crystal  space group  case  lab value  theory  result
Hg4SSeTe2  P3m1  -  -  r²SCAN  lattice parameter along the a axis 4.471 Å; lattice parameter c 29.29 Å; D_calc 7.655 g/cc; mean NN distance 2.704 Å
hexagonal Na3Sb  P63/mmc  ε_biax = +0.75% in the (0001) plane  unstrained Na3Sb (P63/mmc): volume 29.48 Å³/atom (diffraction)  PBE+D3(BJ)  average volume per atom 28 Å³ per atom